DFT results

Task: estimate the DFT-r2SCAN result for ordered TiPtGe0.5Si0.5 [No. 6].
Answer: shear modulus μ 72.3 GPa, Young's modulus 190 GPa, lateral contraction ratio ν 0.32, density 9.45 g/cm3, bulk modulus of elasticity 173 GPa and universal anisotropy 0.54

Q: What does DFT-r2SCAN give for Ti2FeRh [No. 225]?
A: The shear modulus μ is 70.4 GPa, the Young's modulus is 185 GPa, the lateral contraction ratio ν is 0.32, the density is 7.47 g/cm3, the bulk modulus of elasticity is 169 GPa and the universal anisotropy is 0.04.

Q: What does r²SCAN+U give for uranium(V,VI) oxide [No. 63]?
A: The shear modulus μ is 59.0 GPa, the Young's modulus is 157 GPa, the lateral contraction ratio ν is 0.33, the density is 8.23 g/cm3, the bulk modulus of elasticity is 150 GPa and the universal anisotropy is 4.5.
Experimentally, U3O8 (Cmcm) has a density of 8.38 g/cm³ (β, orthorhombic). Experimentally, U3O8 (Amm2) has a Young's modulus of 172.2 GPa (293 K).

Task: estimate the DFT-r2SCAN result for YSn [No. 63].
Answer: shear modulus μ 37.4 GPa, Young's modulus 95.3 GPa, lateral contraction ratio ν 0.27, density 6.26 g/cm3, bulk modulus of elasticity 69.7 GPa and universal anisotropy 1.9

Q: What does r²SCAN+rVV10 give for C10H4N2S4 [No. 14]?
A: The shear modulus μ is 6.7 GPa, the Young's modulus is 17.0 GPa, the lateral contraction ratio ν is 0.27, the density is 1.73 g/cm3, the bulk modulus of elasticity is 11.9 GPa and the universal anisotropy is 1.1.

Q: What does DFT-r2SCAN give for Sr2Pd3As3 [No. 71]?
A: The shear modulus μ is 37.2 GPa, the Young's modulus is 97.3 GPa, the lateral contraction ratio ν is 0.31, the density is 7.06 g/cm3, the bulk modulus of elasticity is 82.6 GPa and the universal anisotropy is 0.15.

Q: What does DFT-r2SCAN give for Li3Zn2Sn4 [P63/mmc]?
A: The shear modulus μ is 29.8 GPa, the Young's modulus is 73.5 GPa, the lateral contraction ratio ν is 0.23, the density is 5.34 g/cm3, the bulk modulus of elasticity is 46.0 GPa and the universal anisotropy is 0.14.

Task: estimate the DFT-r2SCAN result for Pd2RhSn [P4/mmm].
Answer: shear modulus μ 56.2 GPa, Young's modulus 153 GPa, lateral contraction ratio ν 0.36, density 11.5 g/cm3, bulk modulus of elasticity 184 GPa and universal anisotropy 0.58

Task: estimate the DFT-r2SCAN result for Y2Pd3AgAl4 [No. 115].
Answer: shear modulus μ 16.1 GPa, Young's modulus 46.1 GPa, lateral contraction ratio ν 0.43, density 6.32 g/cm3, bulk modulus of elasticity 109 GPa and universal anisotropy 12

Task: estimate the DFT-r2SCAN result for TiCu6Al6 [No. 71].
Answer: shear modulus μ 84.8 GPa, Young's modulus 210 GPa, lateral contraction ratio ν 0.24, density 5.58 g/cm3, bulk modulus of elasticity 135 GPa and universal anisotropy 0.11

Q: What does DFT-r2SCAN give for CaLa3GaSi3 [Pmm2]?
A: The shear modulus μ is 39.9 GPa, the Young's modulus is 98.6 GPa, the lateral contraction ratio ν is 0.24, the density is 4.88 g/cm3, the bulk modulus of elasticity is 62.0 GPa and the universal anisotropy is 0.41.

Task: estimate the DFT-r2SCAN result for Cr2IrN [R3m].
Answer: shear modulus μ 155 GPa, Young's modulus 379 GPa, lateral contraction ratio ν 0.23, density 11.6 g/cm3, bulk modulus of elasticity 229 GPa and universal anisotropy 0.11

Task: estimate the r²SCAN+rVV10 result for Gd5Bi3 [No. 193].
Answer: shear modulus μ 30.1 GPa, Young's modulus 77.4 GPa, lateral contraction ratio ν 0.29, density 9.88 g/cm3, bulk modulus of elasticity 59.9 GPa and universal anisotropy 0.43

Task: estimate the DFT-r2SCAN result for dicesium carbonate [No. 14].
Answer: shear modulus μ 9.3 GPa, Young's modulus 24.4 GPa, lateral contraction ratio ν 0.32, density 4.26 g/cm3, bulk modulus of elasticity 21.2 GPa and universal anisotropy 1.4
As measured, it has a density of 4.24 g/cm³.

Task: estimate the r²SCAN+U result for Ca2Fe22O33 [P1].
Answer: shear modulus μ 68.3 GPa, Young's modulus 181 GPa, lateral contraction ratio ν 0.32, density 4.82 g/cm3, bulk modulus of elasticity 169 GPa and universal anisotropy 0.10

Task: estimate the DFT-r2SCAN result for Ti4NiIr [No. 123].
Answer: shear modulus μ 81.3 GPa, Young's modulus 210 GPa, lateral contraction ratio ν 0.29, density 8.23 g/cm3, bulk modulus of elasticity 170 GPa and universal anisotropy 0.29

Task: estimate the DFT-r2SCAN result for MnP-type nickel monosilicide [No. 62].
Answer: shear modulus μ 92.0 GPa, Young's modulus 236 GPa, lateral contraction ratio ν 0.28, density 6.06 g/cm3, bulk modulus of elasticity 180 GPa and universal anisotropy 1.7
In experiments on NiSi (Pnma), the density is 5.86 g/cm³ (B31 (MnP type)) and the bulk modulus is 165 GPa (powder, 300 K, synchrotron X-ray diffraction in a diamond anvil cell). In experiments on NiSi (Pnma), the Young's modulus is 132 GPa (average in polycrystalline thin film).

Q: What does DFT-r2SCAN give for Zr6CoSi2 [No. 189]?
A: The shear modulus μ is 54.7 GPa, the Young's modulus is 144 GPa, the lateral contraction ratio ν is 0.31, the density is 6.37 g/cm3, the bulk modulus of elasticity is 126 GPa and the universal anisotropy is 0.95.

Task: estimate the DFT-r2SCAN result for Mg3Rh4Bi [No. 166].
Answer: shear modulus μ 73.4 GPa, Young's modulus 187 GPa, lateral contraction ratio ν 0.27, density 9.18 g/cm3, bulk modulus of elasticity 138 GPa and universal anisotropy 0.09

Task: estimate the DFT-r2SCAN result for molybdenum iron boride [No. 71].
Answer: shear modulus μ 186 GPa, Young's modulus 458 GPa, lateral contraction ratio ν 0.23, density 8.64 g/cm3, bulk modulus of elasticity 285 GPa and universal anisotropy 0.23
Measurements on Mo2FeB2 (P4/mbm) find a density of 8.441 g/cm³.

Q: What does r²SCAN+U give for Ba3Ta2MoO9 [No. 164]?
A: The shear modulus μ is 97.8 GPa, the Young's modulus is 247 GPa, the lateral contraction ratio ν is 0.27, the density is 8.09 g/cm3, the bulk modulus of elasticity is 176 GPa and the universal anisotropy is 0.20.

Task: estimate the DFT-r2SCAN result for BaTiIrO6 [No. 149].
Answer: shear modulus μ 37.1 GPa, Young's modulus 98.8 GPa, lateral contraction ratio ν 0.33, density 5.85 g/cm3, bulk modulus of elasticity 92.7 GPa and universal anisotropy 1.3

Q: What does DFT-r2SCAN give for BaAu2ZnIn [No. 119]?
A: The shear modulus μ is 13.9 GPa, the Young's modulus is 38.8 GPa, the lateral contraction ratio ν is 0.40, the density is 9.57 g/cm3, the bulk modulus of elasticity is 61.5 GPa and the universal anisotropy is 1.4.

Task: estimate the DFT-r2SCAN result for Ba3ScRu2O9 [No. 164].
Answer: shear modulus μ 99.5 GPa, Young's modulus 249 GPa, lateral contraction ratio ν 0.25, density 6.69 g/cm3, bulk modulus of elasticity 167 GPa and universal anisotropy 0.02